We ran non-SCC DFTB+LJ (tight binding) on a two-dimensional (2D) nanosheet of BN (Fmm2, orthorhombic) (N = 2 layers) and found that its computed band-gap energy is 3.8 eV. In experiments on BN (hexagonal, P63/mmc), the band gap is 5.9 eV (monolayer, 298 K, approximate value).
When platinum nickel silicide (PtNi<sub>3</sub>Si<sub>4</sub>) (Pm, monoclinic) is calculated with r²SCAN, the computed band-gap energy is 0.0 eV.
We ran HSE06 on scandium aluminum nitride (ScAlN<sub>2</sub>) (P4/mmm, tetragonal) and found that its computed band-gap energy is 1.8 eV.
We ran HSE06@PBE on the (010) surface of MgZn2O3 (Imm2) (14.7 Å film) and found that its computed band-gap energy is 3.2 eV. Experimentally, MgZn2O3 (alloy, P63mc) has a band gap of 3.99 eV (film, optical transmission).